Calculated properties

Task: estimate the hybrid DFT (HSE06) result for chalcopyrite copper gallium sulfide.
Answer: calculated direct band gap 2.20 eV
In the lab, it shows a band gap of 2.35 eV (powder, 295 K, diffuse reflectance).

Q: What does DFT (r2SCAN) give for Nd2Th3 (R-3m)?
A: The formation energy from the elements is 0.02 eV atom⁻¹.

Q: What does r²SCAN+DMFT at 600 K, paramagnetic give for Cu₅V₂O₁₀ (P1̄) (double counting: following, bands: r2scan, kelvin: 600)?
A: The largest long-time local moment (z component, paramagnetic DMFT) is 0.90 μB.

Task: estimate the DFT (r2SCAN) result for Th₃OsC₃ (Cmcm).
Answer: density ρ 12.00 g/cm^3, signed distance to the hull of all other phases (positive above) 9 meV per atom, cohesive energy 7.35 eV atom⁻¹ and density of states at the Fermi level 0.57 per eV per atom

Q: What does hybrid DFT (HSE06) give for Zn₂GaCr₃Se₈ (R3̄m)?
A: The formation energy from the elements is -0.83 eV atom⁻¹.

Task: estimate the DFT (LDA) result for a (210)-oriented surface of rock-salt cerium nitride.
Answer: workfunction 2.22 eV

Task: estimate the DFT (r2SCAN) result for LiBaP (P6₃/mmc).
Answer: V/N 25.7 Å³ per atom

Q: What does DFT (r2SCAN) give for hexagonal FeGe (P6/mmm)?
A: The V/N is 14.7 Å³ per atom.
In the lab, FeGe (P213) shows a volume of 12.89 Å³/atom (diffraction).

Q: What does DFT (r2SCAN) give for ramsdellite manganese dioxide?
A: The maximum local moment m_max is 2.46 μB, the Js is 0.00 T and the magnetic energy difference ΔE = E_other − EFM (lowest-energy other order) is -50 meV per magnetic atom.
Experiment gives MnO2 (P42/mnm) an ordered moment of 2.34 μB (for Mn).

Task: estimate the DFT (r2SCAN) result for BaSb2Se4 (P21/c).
Answer: V/N 30.6 Å³ per atom
In experiments on BaSb2Se4 (P21/c), the volume is 29.31 Å³/atom (diffraction).

Task: estimate the r²SCAN, harmonic result for TaO (Pm-3m).
Answer: lowest Γ-point optical phonon frequency (r2SCAN, negative if imaginary) 93 1/cm, ω_max(Γ) (r2SCAN, no LO-TO splitting) 519 1/cm, ω_min at cell-doubling q-points (r2SCAN, negative if imaginary) 88 1/cm, softest unstable phonon frequency calculated with the r2SCAN functional (negative, or 0 if there is none) 0 1/cm, phonon cutoff frequency from r2SCAN 643 1/cm and r²SCAN mean phonon frequency 307 1/cm

Q: What does DFT (r2SCAN) give for orthorhombic holmium aluminate?
A: The clamped-ion permittivity ε∞ computed with the r2SCAN functional is 3.82.

Task: estimate the the RPA on formation and cohesion (on r²SCAN's orbitals) result for wurtzite aluminum nitride (P6₃mc).
Answer: compound formation energy from RPA total energies -1.61 eV atom⁻¹ and RPA cohesive energy 5.61 eV atom⁻¹
Experiment gives it a formation enthalpy of -1.658 eV/atom (single crystal, 298.15 K, direct nitridation calorimetry) and a cohesive energy of 5.8 eV per atom (hexagonal, atomization energy from thermochemical data at 298 K).

Task: estimate the GW (G0W0 from HSE06) result for CsCu₂I₃ (Cmcm).
Answer: calculated band gap 3.57 eV

Q: What does the RPA on formation and cohesion (on r²SCAN's orbitals) give for Ru₃PdGa₄ (Pmmm)?
A: The RPA cohesive energy is 4.75 eV atom⁻¹ and the compound formation energy from RPA total energies is -0.47 eV atom⁻¹.

Q: What does r²SCAN+rVV10 give for Ag2CdGeTe2Se2 (C2)?
A: The formation energy from the elements is -0.25 eV atom⁻¹.